Cs2NaInH6 (space group Fm-3m), at 4.5 GPa | PBEsol+D3(BJ)-ATM | lowest ω_opt(Γ) (< 0 if imaginary) 95.84 1/cm | mean electronic dielectric constant ε∞ 4.556 | long-wavelength index of refraction (isotropic average) 2.135 | double refraction (ne − no) 0.000
NbAlPb2O6 (space group P4/mmm) | DFT-PBEsol | lowest ω_opt(Γ) (< 0 if imaginary) -92.77 1/cm
ordered BaSe0.8Te0.2 (space group Immm) | DFT-PBEsol | lowest ω_opt(Γ) (< 0 if imaginary) 44.39 1/cm | mean electronic dielectric constant ε∞ 5.679 | direction-averaged lattice contribution to the thermal conductivity at 300 K 4.101 W/m·K | direction-averaged lattice contribution to the thermal conductivity at 300 K with every element isotopically pure 4.157 W/m·K | long-wavelength index of refraction (isotropic average) 2.383
Na2SeO4 (space group I-42m) | DFT-PBEsol | lowest ω_opt(Γ) (< 0 if imaginary) 93.90 1/cm | mean electronic dielectric constant ε∞ 2.149 | long-wavelength index of refraction (isotropic average) 1.466 | double refraction (ne − no) 0.007 [measured: Na2SeO4 (Fddd): refractive index = 1.52 (powder, at 589 nm, middle principal value, grain immersion)]
CuPdLaCa (space group Amm2) | DFT-r2SCAN | lowest ω_opt(Γ) (< 0 if imaginary) 89.49 1/cm
AlNiRuNb (space group I-4m2), at p = 6 GPa | DFT-HSE06 | lowest ω_opt(Γ) (< 0 if imaginary) 166.2 1/cm
F (space group Fmmm), at 2 GPa | DFT (LDA) | lowest ω_opt(Γ) (< 0 if imaginary) -77.78 1/cm
RuPtCuAl (space group F-43m) | DFT-PBEsol | lowest ω_opt(Γ) (< 0 if imaginary) 158.4 1/cm | λ 0.312 | electronic mean free path at T = 300 K 5.777 nm
AlNiMnW (space group F-43m), +1.5% shear deformation between [001] and [110] | DFT-HSE06 | lowest ω_opt(Γ) (< 0 if imaginary) 162.7 1/cm
CuAu-type In0.5Ga0.5As | DFT-r2SCAN | lowest ω_opt(Γ) (< 0 if imaginary) 64.89 1/cm | direction-averaged lattice contribution to the thermal conductivity at 300 K 21.58 W/m·K | lattice thermal conductivity perpendicular to the c axis at 300 K 22.02 W/m·K | lattice contribution to the c-axis thermal conductivity at 300 K 20.71 W/m·K | direction-averaged lattice contribution to the thermal conductivity at 300 K with every element isotopically pure 21.71 W/m·K [measured: In0.5Ga0.5As (alloy, F-43m): thermal conductivity = 0.05 W/(cm K) (polycrystal, lattice part, minimum of the alloy series)]
Sn2Pb2SSe3 (space group Pmm2), +1.5% uniaxial strain parallel to [010] | DFT-PBEsol | lowest ω_opt(Γ) (< 0 if imaginary) -98.69 1/cm
hexagonal Al4SiC4, biaxial ε∥ = +1.5%, (0001) plane | DFT-r2SCAN | lowest ω_opt(Γ) (< 0 if imaginary) 84.54 1/cm
ordered Hf0.75Zr0.25O2 (space group C2/m) | DFT-HSE06 | lowest ω_opt(Γ) (< 0 if imaginary) 87.45 1/cm
NaInSeTe (space group R3m) | DFT-PBEsol | lowest ω_opt(Γ) (< 0 if imaginary) 30.65 1/cm
Pd3Cu (space group I4/mmm) | PET-OMat-S (machine-learned potential) | lowest ω_opt(Γ) (< 0 if imaginary) 124.2 1/cm
AlPd6Ta (space group P4/mmm) | DFT-HSE06 | lowest ω_opt(Γ) (< 0 if imaginary) 99.30 1/cm